Formula, Symmetry, Case, experiment, Functional, Remark, Highest phonon wavenumber at q = 0 (without LO–TO splitting) [cm-1]
orthorhombic silicon diselenide, -, -, "highest zone-centre phonon 515 cm⁻¹ (bulk chain structure of edge-sharing tetrahedra, Raman)", rev-vdW-DF2, without LO-TO splitting, 484
CdAlSiN3, P21, -, -, HSEsol, without LO-TO splitting, 929
Ba₂CuO₂Br, R3̄m, -, -, DFT (PBEsol), without LO-TO splitting, 644
AgZn2I5, P1, at 3 GPa, -, DFT (PBEsol), without LO-TO splitting, 208
Au3Ag3Al2, P-62m, -, -, EAM (force field), without LO-TO splitting, 251
SrAu₂, Fd3̄m, -, -, DFT-LDA, without LO-TO splitting, 177
MnPt₂, Immm, -, -, MACE-MPA-0 (machine-learned potential), not the ground state; without LO-TO splitting, 193
BaSrSnO4, Cmcm, -, -, SevenNet-0 (machine-learned potential), without LO-TO splitting, 704
ScAg₅Si, P4/mmm, -, -, MACE-MPA-0 (machine-learned potential), without LO-TO splitting, 223
WPt3, Pm-3m, -, -, r2SCAN meta-GGA, without LO-TO splitting, 158
NaTl₂NbSe₄, I4̄2m, -, -, DFT (PBEsol), without LO-TO splitting, 308
In₆P₂As₃Sb, P4̄m2, -, -, r2SCAN meta-GGA, without LO-TO splitting, 310
Ti₄PAsBiSb, P2/m, "(001) in-plane biaxial strain of +3%, no out-of-plane cell relaxation", -, r2SCAN meta-GGA, without LO-TO splitting, 407
hexagonal diamond silicon, -, "(0001) biaxial strain, ε = +0.75%", "unstrained Si (4-layer polytype, P63/mmc): highest zone-centre phonon 516 cm⁻¹ (powder, Raman at room temperature)", SCC-DFTB (tight binding), without LO-TO splitting, 505
SrPbSe₂, R3̄m, -, -, PET-MAD-S 1.6 (machine-learned potential), without LO-TO splitting, 147
stannite silver zinc tin sulfide, -, -, -, DFT (PBEsol), without LO-TO splitting, 329
L12 TaRh3, Pm-3m, "+2.4% uniaxial strain along [001], other dimensions held", -, DFT-LDA, without LO-TO splitting, 220
Al₃NPAs, Imm2, pressure: 2.5 GPa, -, DFT (PBEsol), without LO-TO splitting, 517
selenium, C2/m, pressure: 1 GPa, Se (P3221) at ambient pressure: highest zone-centre phonon 237 cm⁻¹ (Raman-active A1 mode), r2SCAN+D3(BJ), without LO-TO splitting, 394
HfCuSn, P6₃mc, -, -, r2SCAN meta-GGA, without LO-TO splitting, 208
Cd2HfZn3, P4/mmm, -, -, HSE06 hybrid DFT, without LO-TO splitting, 166
copper metavanadate, P1̄, "uniaxial ε_[001] = +1%, ε⊥ = 0", -, MACE-MPA-0+D3(BJ) (machine-learned potential), without LO-TO splitting, 846
In7Zn2, P-31m, on the lattice of In7Pb2, -, r2SCAN meta-GGA, without LO-TO splitting, 92
ordered PbCdS₁.₅Se₀.₅, R3̄m, -, -, r2SCAN meta-GGA, without LO-TO splitting, 248